AgAuF4 in I4/mcm; DFT (r2SCAN); volume per atom 14.7 Å3/atom [experiment: volume 15.12 Å³/atom (diffraction)]
Li2S in P4_2/mnm; r²SCAN+rVV10; total magnetic moment per atom 0.00 μB/atom